When YAlGa2N4 in Pm is calculated with HSE06+D3(BJ)-ATM, the computed bandgap is 2.87 eV.

We ran HSE06@PBE on perovskite MgGeO3 in Pnma (+3% uniaxial strain along [001]) and found that its computed bandgap is 4.45 eV. In the lab, unstrained MgGeO3 (Pbca) shows an optical gap of 5.68 eV (polycrystal, 295 K, diffuse reflectance).

When a sheet of CdNi2Br6 (+1% uniaxial strain in its plane, at right angles to a shortest lattice vector) is calculated with DFT (PBEsol), the computed bandgap is 0.81 eV.

We ran DFT (r2SCAN) on a freestanding sheet of WCu₂S₄ and found that its directionally averaged hole effective mass (harmonic mean) is 0.573 m₀.

We ran DFT (PBEsol) on hexagonal SnV₆Ge in P6̄m2, hexagonal and found that its ΔE_f is -0.11 eV atom⁻¹.

We ran DFT (PBEsol) on rhombohedral AlIn₂Sc₂N₅ in R3m, rhombohedral ((0001) plane strained biaxially by +1.2%) and found that its average volume per atom is 11.4 A^3/atom.

We ran DFT (LDA) on trigonal Cd₆S₃Se₂Te in P31m, trigonal and found that its elastic stiffness constant C13 is 41.44 GPa, its elastic stiffness constant C33 is 93.54 GPa and its elastic stiffness constant C44 is 13.76 GPa.

We ran DFT (PBEsol) on rhombohedral Ti₃ZrN₄ in R3̄m, rhombohedral ((0001) plane strained biaxially by -1.6%) and found that its lattice strain perpendicular to the (0001) planes is 1.250 %.

When trigonal Zn₃MgS₄ in P3m1, trigonal ((0001) plane strained biaxially by +2%) is calculated with MS2, the computed bandgap is 2.71 eV. In the lab, Zn0.75Mg0.25S (alloy, P63mc) shows a band gap of 3.95 eV (film, 300 K, optical transmission).

When skutterudite Ru₄CeP₁₂ is calculated with PET-OMat-S (machine-learned potential), the average volume per atom is 15.5 A^3/atom.

We ran DFT (PBEsol) on orthorhombic CoCdF₄ in Cmmm, orthorhombic (alternating spin-up and spin-down (110) planes) and found that its ρ is 5.152 g/cm^3 and its average nearest-neighbor distance is 2.050 angstrom.

When Ta4WN4Cl4 in P3m1 is calculated with PET-MAD-S 1.6 (machine-learned potential) (remark: doubtful: it includes the strain energy of another functional's geometry), the ΔE_f is -0.58 eV atom⁻¹.

We ran DFT (r2SCAN) on orthorhombic Sn₂Pb₂Au in Ccc2, orthorhombic ((001) plane strained biaxially by +1%) and found that its average volume per atom is 27.6 A^3/atom.

We ran PBE+D3(BJ) on trigonal Se in P3₁21, trigonal (+3% biaxial strain parallel to (0001), zero out-of-plane strain) and found that its computed bandgap is 0.59 eV. Experimentally, unstrained Se (P3121) has a band gap of 1.85 eV (300 K).

We ran DFT (LDA) on LaScAl2O6 in P-3m1 and found that its computed bandgap is 3.41 eV.

We ran DFT (PBEsol) on Hf2Cr3N5 in I4/mmm (remark: not the ground state) and found that its ρ is 9.730 g/cm^3, its average nearest-neighbor distance is 2.035 angstrom, its a-axis length is 3.064 angstrom, its c is 21.20 angstrom and its average Cr-site bond length (6 nearest neighbors) is 2.127 angstrom.